Q: What does GGA-PBE give for CaCu5-type lanthanum pentanickel?
A: The calculated band gap is 0.00 eV.
As measured, LaNi5 (P6/mmm) has a band gap of 0 eV (a metal, no gap).

Task: estimate the GGA-PBE result for Cs2Hg3Sn2 (space group I213).
Answer: magnetic moment 0.00 μB per atom

Q: What does r²SCAN give for KGeOsO5 (space group C2/c)?
A: The volume is 13.2 Å³ per atom.

Q: What does HSE give for VFe3O6 (space group Pna2_1)?
A: The band gap by HSE06 is 1.82 eV.

Q: What does GGA-PBEsol give for Pd5Ba5Na4 (space group Pm)?
A: The formation energy is -0.30 eV per atom.

Q: What does HSE give for KCrSe2O8 (space group C2/m)?
A: The calculated band gap is 4.59 eV.

Q: What does r²SCAN give for SnCo4Zr3 (space group I4_1/amd)?
A: The largest atomic moment is 1.39 μB, the magnetisation is 0.36 T, the size of the spin polarisation at Fermi level is 96 % and the lead of parallel spins over the best other order is 99 meV per magnetic atom.

Task: estimate the r²SCAN result for NbHf2N3 (space group P-3m1).
Answer: calculated band gap 0.00 eV

Task: estimate the r²SCAN result for AgNaO2 (space group C2/m) (remark: the crystal is unstable).
Answer: energy to give off O2 0.91 eV per molecule

Task: estimate the r2SCAN+rVV10 result for Ga5As3Te3 (space group Pmm2).
Answer: volume 26.1 Å³ per atom

Task: estimate the r2SCAN+rVV10 result for Ra2BiO3I (space group P21/m).
Answer: density 7.24 g/cm³, energy above competing phases 17 meV/atom and cohesive energy 4.45 eV/atom

Q: What does HSE give for AuBiSe2 (space group P-3m1)?
A: The calculated least direct gap is 0.75 eV.

Q: What does r2SCAN+rVV10 give for Na2S4O6·2H2O (space group C2)?
A: The calculated least direct gap is 3.85 eV.

Q: What does GGA-PBE give for ScTmS2 (space group P-3m1)?
A: The formation energy is -1.84 eV per atom.

Task: estimate the r²SCAN result for Th6Si2P (space group I4/mcm).
Answer: volume 26.9 Å³ per atom

Q: What does r²SCAN give for Ta3C2 (space group P6_3/mmc)?
A: The formation energy is -0.65 eV per atom.

Q: What does r2SCAN+rVV10 give for lead hexachloroplatinate (space group R-3m)?
A: The formation energy is -0.93 eV per atom.

Q: What does r2SCAN+rVV10 give for lithium hexafluorohafnate (space group P-31m)?
A: The formation energy is -3.74 eV per atom.

Q: What does HSE06+D3 give for SnRbF3 (space group R3m)?
A: The calculated band gap is 4.49 eV.

Q: What does r²SCAN give for TcMgLa2O6 (space group P2_1/c)?
A: The largest atomic moment is 1.67 μB, the magnetisation is 0.00 T and the lead of parallel spins over the best other order is -11 meV per magnetic atom.

Task: estimate the r²SCAN result for CdAgPS4 (space group I-4).
Answer: calculated band gap 2.30 eV

Q: What does HSE06+D3 give for GeH3Cl (space group Cmc21)?
A: The formation energy is -0.23 eV per atom.

Q: What does G0W0 from r2SCAN give for BaSO4 (space group Pnma)?
A: The calculated excess of the least direct gap over the band gap by G0W0, before the exciton is 0.03 eV.

Q: What does r2SCAN+rVV10 give for Au2KAsP2 (space group C2/c)?
A: The formation energy is -0.30 eV per atom.